Compound, Space group, System, Theory, Remark, Result, measured
BaO₆SrTi₂, P4mm, "+3% biaxial strain in the (001) plane, other dimensions held", CHGNet 0.3.0 (machine-learned potential), -, energy relative to the unstrained structure 24.64 meV per atom; average in-plane stress (tensile positive) 9.489 GPa, -
In2GaAlS6, P-6m2, at 1 GPa, LAK, -, CBM effective mass 0.21 m_e, -
CHfN₂Zr₂, P3m1, -1% biaxial strain in the (11-20) plane, PBE, -, unit-cell parameter a 3.248 Å; unit-cell edge length c 7.904 Å; density ρ 9.144 g/cm^3; mean nearest-neighbour distance 2.272 Å; shortest Hf–neighbor distance in the first coordination shell 2.263 Å; longest center-to-vertex distance in the Hf coordination polyhedron 2.319 Å, -
fluorite-type CoSi2, Fm-3m, -1% biaxial strain in the (111) plane, r²SCAN, -, V/N 12 Å³ per atom, unstrained CoSi2 (Fm-3m): volume 12.87 Å³/atom (diffraction)
AlB₂N₂P, Imm2, -1.2% biaxial strain in the (001) plane, PBEsol, -, longest center-to-vertex distance in the Al coordination polyhedron 1.860 Å; (001) out-of-plane strain 0.384 %, -
GaIn₃SSe₃, P3m1, +0.5% biaxial strain in the (0001) plane, GLLB-SC, -, CBM effective mass 0.12 m_e, -
PdRuSi₂, P2₁/m, -, PBE, -, mean distance between the ruthenium site and the 10 closest atoms 2.655 Å, -
4H-S₂Sn, P6₃mc, -, GW (G0W0 from LDA), -, theoretical min. direct gap 2.219 eV, "S2Sn (CdI2 type (C6), P-3m1): smallest direct gap 2.88 eV (direct transition, optical absorption)"
CNZr₂, P4/mmm, -, r²SCAN, -, unit-cell parameter a 3.287 Å; unit-cell edge length c 13.98 Å; density ρ 6.873 g/cm^3; mean nearest-neighbour distance 2.294 Å; shortest N–neighbor distance in the first coordination shell 2.289 Å; longest center-to-vertex distance in the N coordination polyhedron 2.377 Å, -
4H diamond (C), P6₃/mmc, -, rev-vdW-DF2, -, B_0 430 GPa, "C (diamond, Fd-3m): bulk modulus 442 GPa (ultrasonic measurement)"
RbKAl2F8, Cmmm, -, PBEsol, doubtful, m_h* (harmonic average over directions) 3.323 m_e, -
Ba3ZrTi2O9, P4mm, -, PBE, doubtful: it includes the strain energy of another functional's geometry, E_form -3.1 eV per atom, -
Mg2LaTe3F, P-6m2, +1.6% biaxial strain in the (0001) plane, PBE, -, theoretical min. direct gap 1.384 eV, -
BrNbO₂, P4/mmm, -, PBE0@PBE, -, theoretical min. direct gap 3.639 eV, -
double perovskite Ca₂GdO₆Ta, -, -, PBE+U, -, net magnetization 0.7 μB/atom, -
BiCd₂, P-6m2, -, PBE, -, DOS near E_F (about ±0.2 eV) 0.470 states/eV per atom; average Fermi velocity 9.348 10⁵ m/s; energy difference ΔE with respect to the P6/mmm phase -0.83 meV per atom, -
As₂Mg₄S, P-6m2, P-6m2 order with 50% unlike pairs, PBEsol, -, DOS near E_F (about ±0.4 eV) 0.261 states/eV per atom; total energy with respect to the P-6m2 configuration with 100% unlike-atom pairs 111.0 meV per atom, -
Cu₃Pt₂, P6₃/mmc, -, PBE, without LO-TO splitting, highest Γ-point phonon frequency 207 cm-1, -
Sb₂Te₃, -, two-dimensional (2D) nanosheet, HSE06@PBE, -, theoretical min. direct gap 1.183 eV, -
C₇Hf₂Ta₃V₂, R3m, -, PBEsol, -, DOS near E_F (about ±0.4 eV) 0.345 states/eV per atom, -
MgO₅SiSn, Amm2, +1.6% uniaxial strain along [001], PBE, -, energy relative to the unstrained structure 1.720 meV per atom; uniaxial stress (tension positive) 2.971 GPa, -
CrCuS₄W, P2/m, -, MACE-MPA-0 (machine-learned potential), -, lowest zone-centre optic mode frequency (negative when imaginary) -111.7 cm-1, -
Bi₄SSe₂Te₃, Pm, -3% uniaxial strain along [001], PET-MAD-S 1.6+D3(BJ) (machine-learned potential), -, energy relative to the unstrained structure 2.294 meV per atom; uniaxial stress (tension positive) -0.799 GPa, -
CdF₂, -, "two-dimensional (2D) nanosheet, +0.8% uniaxial strain along a shortest lattice vector", PBE, -, "energy relative to the unstrained structure 0.152 meV per atom; σ_2D (uniaxial, tensile positive) 0.293 N/m", -
CoFe₂Rh, P4/mmm, -, PW91, -, net magnetization 2.1 μB/atom, -
AlB₃P₄, P-43m, -, GW (G0W0 from PBE), -, theoretical electronic band gap 1.7 eV, -
Al₃GaIn₂N₆, Cm, -, PBEsol, -, shortest Ga–neighbor distance in the first coordination shell 1.937 Å; longest center-to-vertex distance in the Ga coordination polyhedron 2.019 Å, -
NiO₄W, Cmmm, spins alternating (001) planes, rev-vdW-DF2, -, density ρ 8.033 g/cm^3; mean nearest-neighbour distance 1.936 Å, -
O₅Ta₂, Cmmm, -, LDA, doubtful: it includes the strain energy of another functional's geometry, energy difference ΔE with respect to the Pmmn phase 0.12 meV per atom, -
AlGa₄P₅, Imm2, -1% biaxial strain in the (010) plane, PBE, -, unit-cell parameter a 3.855 Å; b lattice parameter 19.57 Å; unit-cell edge length c 5.448 Å; density ρ 3.723 g/cm^3; mean nearest-neighbour distance 2.367 Å; shortest Al–neighbor distance in the first coordination shell 2.363 Å, -
CoF₉Mn₂, P-3m1, -, PBE+U, -, highest spin magnetic moment among all atomic sites 4.020 μB, -
Co₉Dy₂Ga₅Y₂, R-3m, -, PBE, -, E_form -0.4 eV per atom, -